crystal	space group	case	measured	theory	remark	result
CGeSi2(11-20) slab	R3m	5.0 Å thick	-	DFT (PBE)	doubtful	DOS near EF (about ±0.2 eV) 0.316 states/eV per atom
Al2Mo(010) slab	Cmmm	12.1 Å thick	-	r2SCAN meta-GGA	-	WF 4.30 eV
Ge2SiSn	P3m1	neutral Li in an interstitial position, 36-atom supercell, referenced to the pure elements	-	PET-OMat-S (machine-learned potential)	-	formation energy E_f -0.39 eV
InGa3P4	Cm	(010) surface, 7.8 Å film	-	PBE+D3(BJ)	doubtful: it includes the strain energy of another functional's geometry	surface energy per unit area 0.91 J/m²
AuCd-type MoPt(100) slab	-	9.0 Å thick	-	DFT (PBE)	-	average distance from each atom to its closest neighbor 2.674 Å; height difference between the highest and lowest nuclei in the film 6.748 Å; separation of the closest pair of atoms 2.644 Å
SnO2	P3221	-	SnO2 (P42/mnm): volume 11.92 Å³/atom (diffraction)	DFT (PBEsol)	-	atomic volume 16.7 Å³/atom
CdO	Fm-3m	(001) surface, 9.4 Å film	CdO (Fm-3m): mean surface energy 0.5 J/m² (rough surface enthalpy from heat of dissolution of powder, heat of solution calorimetry)	MACE-MPA-0 (machine-learned potential)	-	surface energy per unit area 0.52 J/m²
MgO4Zn3	P3m1	neutral Li in an interstitial position, calculated in a cell of 32 atoms	-	DFT (PBEsol)	-	maximum change in position of a host atom 0.132 Å
gallium monoselenide	-	As on the Se site in a sheet, dopant: As, 12.5%	-	DFT (PBE)	doubtful	ionization potential (IP) 5.47 eV
sodium tetrachlorobismuthate	-	ultrathin sheet	-	DFT (PBEsol)	doubtful	unit-cell edge length b 7.195 Å
BInSc3	R-3m	C on the B site, site fraction 1/7	-	DFT (PBE)	-	substitution energy -1.40 eV
CoNiSi4	P4/mmm	neutral Ni-site vacancy, 24-atom supercell, referenced to the pure elements	-	r2SCAN meta-GGA	-	formation energy E_f 2.87 eV
C4Nb3Ti	Pm-3m	-	-	MACE-MPA-0 (machine-learned potential)	-	isotropic shear modulus μ (Hill approximation) 189.5 GPa; isotropic Young's modulus in the Voigt–Reuss–Hill (VRH) scheme 472.8 GPa; ΔH_mix relative to TiC (Fm-3m) and NbC (Fm-3m) -16.31 meV/atom; VRH Poisson's ratio 0.248; vL (polycrystal) 8.983 km s⁻¹; aggregate shear-wave velocity VS 5.202 km s⁻¹
Bi2Se3	C2/m	-	Bi2Se3 (R-3m): Young's modulus 110.2 GPa (Se-deficient, Bi-rich, c-axis-oriented film on InP(111), nanoindentation)	PBE+D3(BJ)	-	isotropic shear modulus μ (Hill approximation) 23.82 GPa; isotropic Young's modulus in the Voigt–Reuss–Hill (VRH) scheme 59.18 GPa
Pd3Zn(0001) slab	P6_3/mmc	4.5 Å thick	-	DFT (PBEsol)	-	DOS near EF (about ±0.2 eV) 1.049 states/eV per atom
IrO4Ti	P-42_1m	neutral Ir-site vacancy, calculated in a cell of 24 atoms	-	r2SCAN meta-GGA	-	DOS near EF (about ±0.4 eV) 0.455 states/eV per atom
GeSeSnTe(11-20) slab	R3m	8.3 Å thick	-	DFT-LDA	-	ionization potential (IP) 4.84 eV
Al4CuRh(100) slab	I422	6.0 Å thick	-	DFT (PBE)	doubtful: it includes the strain energy of another functional's geometry	surface energy per unit area 1.57 J/m²
Sc3B2Al3N8	Pm	-	-	PET-OMat-S (machine-learned potential)	-	highest Gamma-point phonon wavenumber of the calculated cell 1025 cm-1
Hf2Ti4C3N3	Cm	-	-	r2SCAN meta-GGA	-	DOS near EF (about ±0.4 eV) 0.296 states/eV per atom
F6K2MgZn	Fm-3m	-	-	HSE06 hybrid DFT	-	calculated energy band gap 7.86 eV
SSe2TeZn4	Cm	-	-	DFT (PBEsol)	-	CBM effective mass 0.11 m_0
PtAl4	I4/m	(110) surface, 8.8 Å film	-	DFT (PBEsol)	-	WF 4.44 eV
TiSi3O8	Immm	-	-	DFT (PBEsol)	-	mean electronic dielectric constant ε∞ 4.583; orientationally averaged refractive index in the long-wavelength limit 2.141